* In3PAs2 (Imm2): PBEsol formation energy -0.21 eV per atom
* ordered WSe0.75Te1.25 (Pm), Sb replacing Te (site 4 of 5), 20% Sb: r2SCAN+rVV10 density of states N(E) averaged over approximately E_F ± 0.4 eV 0.336 states/eV per atom
* beta-silicon carbide, neutral Si-on-C antisite, 54-atom cell, Si-rich: SevenNet-0 (machine-learned potential) E_form 3.39 eV
* MoReS2Te2 (Imm2), Bi replacing Te (next to 1 Mo and 2 Re), 1 in 8: LDA density of states N(E) averaged over approximately E_F ± 0.4 eV 0.395 states/eV per atom
* Al4PAs3 (Pmm2), Pb substituting for Al (next to 4 As), 1 in 16: SevenNet-l3i5 (machine-learned potential) ΔE_sub 1.63 eV
* 1T-hafnium diselenide (P-3m1), two-dimensional crystal, 2 layers: optB88-vdW m_h* (harmonic average over directions) 0.189 m₀
* cobalt difluoride (P4_2/mnm): PBE maximum site-projected spin moment 2.590 μ_B; vs measured: ordered moment 2.57 μB (rutile, powder, for Co, neutron diffraction)
* Bi2Te3 (R-3m), sheet, 3 layers: PBE+D3(BJ) cleavage energy E_cl 0.46 J/m^2
* titanium tantalum carbide TiTa3C3 (R3m): PBEsol density of states N(E) averaged over approximately E_F ± 0.4 eV 0.417 states/eV per atom
* La2Si3N4O3 (P-42_1m): PBEsol m_h* (harmonic average over directions) 1.358 m₀
* (010)-oriented titanium orthosilicate surface (Cmmm), 9.5 Å film: PBE conduction band minimum below the vacuum level 6.74 eV
* Hf3C2N (C2/m), Ta replacing Hf (site 1 of 2), 1 in 15: PET-OMat-S (machine-learned potential) ΔE_sub 1.02 eV
* vanadium tungsten germanide VW2Ge6 (C2/m): r2SCAN density of states N(E) averaged over approximately E_F ± 0.4 eV 0.315 states/eV per atom
* (11-20)-oriented 2H-silicon surface, 5.7 Å film, hydrogen-capped: HSE06@PBE calculated band-gap energy 2.89 eV; vs measured: bulk Si (4-layer polytype, P63/mmc): band gap 1.2 eV (optical transmission)
* Cd4HgSe5 (Imm2): PBE (remark: doubtful: it includes the strain energy of another functional's geometry) formation energy -0.54 eV per atom
* lithium gallium aluminum oxide Li3Ga2AlO6 (C2/m), (100) surface plane, 12.9 Å film: HSE06@PBE calculated band-gap energy 3.90 eV
* (111)-oriented copper surface (Fm-3m), 22.7 Å film: PBE density of states N(E) averaged over approximately E_F ± 0.2 eV 0.314 states/eV per atom
* cobalt aluminide (R-3m): PBEsol magnetic moment 0.31 μB per atom
* HgZn2Se3 (Imm2): PBEsol lattice constant a 4.083 Å, lattice parameter b 12.29 Å, c-axis lattice parameter 5.830 Å, theoretical density 6.454 g/cm3, average nearest-neighbor distance ⟨d_NN⟩ 2.475 Å, mean Zn–neighbor distance (4 nearest neighbors) 2.448 Å
* AgBiS2 (R-3m), (11-20) surface, 8.1 Å film: LDA valence band maximum below the vacuum level 4.80 eV
* Ag (Fm-3m), Mn substituting for Ag, 1 in 27: LDA spin polarization around the Fermi energy -11.35 %, net magnetic moment of the simulation cell (spin only) 4.587 μ_B, maximum site-projected spin moment 3.915 μ_B
* (001)-oriented NaCl-type sodium hydride surface, 12.0 Å film: WC conduction band minimum below the vacuum level 0.84 eV
* (110)-oriented Heusler Ru2FeSn surface, 8.7 Å film: r2SCAN magnetic moment 1.14 μB per atom
* Ag-In compound Ag3In4 (Amm2): r2SCAN density of states N(E) averaged over approximately E_F ± 0.4 eV 0.331 states/eV per atom
* ordered In0.75Ga0.25N (Pm), neutral In-on-Ga antisite, 32-atom cell: optB88-vdW calculated occupied-unoccupied gap 0.000 eV
* tin copper oxide SnCuO2 (P4mm), two-dimensional crystal, 3 layers: LDA cleavage energy E_cl 0.50 J/m^2
* Zn3SeTe2 (Cmc21), neutral Te vacancy (site 2 of 2), 24-atom cell: PBE+D3(BJ) calculated maximum gap around the Fermi energy 1.136 eV, calculated occupied-unoccupied gap 1.136 eV
* cubic aluminium phosphide: PBE longitudinal wave velocity of the polycrystalline aggregate 7.902 km/s, polycrystalline transverse sound velocity 4.509 km/s, Debye characteristic temperature from elastic data 540.1 K; vs measured: Debye temperature 687 K (300 K)
* ordered Zr0.5Ti0.5N (P2/m): PBEsol lattice constant a 5.373 Å, lattice parameter b 3.105 Å, c-axis lattice parameter 10.30 Å, conventional unit cell angle β 99.95 degrees
* niobium tungsten molybdenum sulfide NbW2MoS8 (P-6m2): LDA (remark: doubtful) density of states N(E) averaged over approximately E_F ± 0.4 eV 0.189 states/eV per atom
* aluminum gallium antimonide Al5GaSb6 (Cm), (010) surface plane, 19.8 Å film: vdW-DF2 (remark: doubtful: it includes the strain energy of another functional's geometry) E_surf 0.57 J/m^2
* CaMgSi (P-6m2), (11-20) surface, 9.1 Å film: vdW-DF-C09 (remark: doubtful: it includes the strain energy of another functional's geometry) E_surf 1.09 J/m^2